| crystal | space group | system | method | result | expt. |
|---|---|---|---|---|---|
| KCeP4O12 | P21/c, monoclinic | - | r2SCAN+U shifted to the HSE06 gap | refractive index extrapolated to infinite wavelength 1.55; electronic contribution to the dielectric constant 2.41; n(589 nm) 1.56; long-wavelength birefringence 0.029; optical anisotropy Δn (589 nm) 0.030; Abbe no. 96 | - |
| SrP5 | P21/m | - | r2SCAN | cell volume per atom 22.7 A^3/atom | - |
| MnC5O5I | Cmcm, orthorhombic | - | r2SCAN+U+rVV10 shifted to the HSE06 gap | a-axis refractive index at 589 nm 1.93; refractive index along the b axis at 589 nm 1.97; refractive index for 589 nm light polarised parallel to the c-axis 1.87 | - |
| C12H8Br2O4S2 | C2/c, monoclinic | - | r2SCAN+rVV10 shifted to the HSE06 gap | refractive index extrapolated to infinite wavelength 1.93; electronic contribution to the dielectric constant 3.74; n(589 nm) 2.06; long-wavelength birefringence 0.136; optical anisotropy Δn (589 nm) 0.182; Abbe no. 7.0 | - |
| BaSr2Ir | Cm, monoclinic | 193Ir Mössbauer spectrum | r2SCAN+rVV10 | isomer shift at Ir nuclei with respect to a metallic Ir absorber 3.01 mm/s | - |
| Cs2RbMn2F7 | I4/mmm | - | r2SCAN+U | m_h* (ab plane) 28 m0 | - |
| Ba2Ag4AuGa3 | P-4m2 | - | r2SCAN | calculated band-gap energy (incl. SOC) 0.00 eV | - |
| C5H6S4 | C2/c, monoclinic | - | r2SCAN+rVV10 | cell volume per atom 12.9 A^3/atom | volume = 13.68 Å³/atom (293 K, diffraction) |
| Rb3WF7 | P4/mbm | - | r2SCAN+U | cell volume per atom 18.4 A^3/atom | - |
| Ba2MgAu2 | Ibam, orthorhombic | - | r2SCAN | ρ × λ (worst axis) 52.0 ×10⁻¹⁶ Ω m² | - |
| alpha-cesium fluorosulfite | - | - | r2SCAN | ΔE(VB1–VB2) 0.00 eV | - |
| KCoRhCl6 | C2, monoclinic | - | HSE06 | calculated energy band gap 3.43 eV | - |
| Pd9Al2Sb | P4/mmm | - | r2SCAN | average Bader volume of Pd 16.6 Å3; average Bader volume of Al 7.5 Å3; average Bader volume of Sb 16.7 Å3 | - |
| TlAgBe2F6 | C2/c, monoclinic | - | r2SCAN | m*_h,∥c 6.3 m0 | - |
| Ca2Pd6Bi | C2/m, monoclinic | - | r2SCAN | Pd–Bi nearest-neighbor distance 2.65 Å; Ca–Pd nearest-neighbor distance 3.00 Å | - |
| TiFeCo2Ir2Ga2 | P-4m2 | - | r2SCAN | shear modulus G 89.2 GPa; Young's modulus E 235 GPa; Poisson's ratio 0.32; volumetric mass density 11.8 g/cm3; inverse volume compressibility 213 GPa; universal elastic anisotropy index 1.0 | - |